CsRbInGaO4 in I-4, at 9 GPa
functional: r2SCAN
volume per atom: 16 Å³ per atom

SrCaMg4Si2Sn2 in Amm2, no. 38
functional: BEEF-vdW
volume per atom: 25 Å³ per atom

HgBa2O3 in R-3m, no. 166
functional: PBEsol
volume per atom: 22 Å³ per atom

MgCaSe2 in Cmcm, no. 63
functional: LDA
volume per atom: 24 Å³ per atom

NbTaAu3Ag3S8 in C222, no. 21
functional: r2SCAN-L
volume per atom: 27 Å³ per atom

Cu2InBSe4 in I-4
functional: PBEsol
volume per atom: 20 Å³ per atom

Al5CuTa2 in P4/mmm, no. 123
functional: PBEsol
volume per atom: 15 Å³ per atom

TaRu7 in P-6m2
functional: BEEF-vdW
volume per atom: 14 Å³ per atom

Mo5Ti2Ta in I4/mmm, no. 139
functional: r2SCAN+SOC
volume per atom: 16 Å³ per atom

Zr4CN3 in Pm-3m, no. 221
functional: HSE06
volume per atom: 12 Å³ per atom

Ca2NBr in R3m, no. 160
functional: PBEsol
volume per atom: 20 Å³ per atom

Zn2SnCdTe4 in C2/m, no. 12, +3% (010) biaxial strain
functional: PET-OMat-S (machine-learned potential)
volume per atom: 28 Å³ per atom

AlIn5Sb3As3 in P3m1, no. 156
functional: PBEsol
volume per atom: 30 Å³ per atom

AuRbTe in P63/mmc, no. 194
functional: PET-MAD-S 1.6 (machine-learned potential)
volume per atom: 34 Å³ per atom
lab value: volume = 32.81 Å³/atom (diffraction)

Hf4SnPN2 in P-6m2
functional: r2SCAN+SOC
volume per atom: 16 Å³ per atom

monoclinic WO3 in P21/c, +2% uniaxial strain along [010]
functional: PBEsol
volume per atom: 14 Å³ per atom
lab value: unstrained WO3 (P21/c): volume = 13.22 Å³/atom (diffraction)